Formula & Symmetry & Method & Remark & Result & experiment \\
\hline
Sc$_4$MgAl$_8$ & R3m & r²SCAN & - & ρ 2.90 g/cm^3; energy relative to competing phases 143 meV per atom; atomisation energy per atom 3.93 eV atom⁻¹; D(E$_F$) 0.60 per eV per atom & - \\
UMo$_2$B$_6$ & Immm & r²SCAN & - & site magnetic moment (max.) 1.83 μ_B; saturation magnetization 0.00 T; absolute spin polarisation at the Fermi level 0.0 %; energetic preference for ferromagnetism over the lowest-lying alternative ordering -42 meV per magnetic atom & - \\
Bi$_2$InSe$_4$I & C2/m & HSEsol & - & computed lowest direct bandgap 1.84 eV; ρ 7.01 g/cm^3; energy relative to competing phases 1 meV per atom & - \\
KBaHgBi & P4/nmm & r²SCAN & - & formation enthalpy -0.7 eV atom⁻¹ & - \\
EuHfIr$_2$Pt$_4$ & I4/mmm & r²SCAN & - & formation enthalpy -0.7 eV atom⁻¹ & - \\
ThNi & Pnma & GGA-PBE & - & formation enthalpy -0.4 eV atom⁻¹ & - \\
PbTiTeO$_6$ & P312 & r²SCAN & - & formation enthalpy -1.9 eV atom⁻¹ & - \\
KLuMo2O8 & P-3m1 & r²SCAN & - & net magnetization 0.0 Bohr magnetons per atom & - \\
La$_2$IrSi$_2$ & Pbam & GGA-PBE & - & net magnetization 0.0 Bohr magnetons per atom & - \\
Ru$_{4}$Cu$_{3}$NdO$_{12}$ & #204 & r²SCAN & 4f moments left out & net magnetization 0.2 Bohr magnetons per atom & - \\
MoO$_3$ & Ama2 & r²SCAN+rVV10 & - & volume per atom 12 Å^3/atom & MoO3 (Pnma): volume = 12.68 Å³/atom (diffraction) \\
(POBr$_3$)$_2$(Br$_2$) & P-1 & PBE+D3 & - & net magnetization 0.0 Bohr magnetons per atom & - \\
NaPdCrF$_6$ & R3 & r²SCAN+rVV10 & the magnetic order is undecided & site magnetic moment (max.) 2.32 μ_B; saturation magnetization 0.10 T; energetic preference for ferromagnetism over the lowest-lying alternative ordering -18 meV per magnetic atom & - \\
CaSn(BO3)2 & P-31c & r²SCAN & - & volume per atom 11 Å^3/atom & CaSn(BO3)2 (R-3): volume = 10.96 Å³/atom (diffraction) \\
Ba$_2$SnBr$_3$Cl$_3$ & Pnma & HSEsol & - & volume per atom 29 Å^3/atom & - \\
PtCu$_3$Zn$_4$ & I4/mmm & PBEsol, fully quasi-harmonic & - & mean linear thermal expansion coefficient at 300 K (full QHA, PBEsol) 16.4 10⁻⁶/K & - \\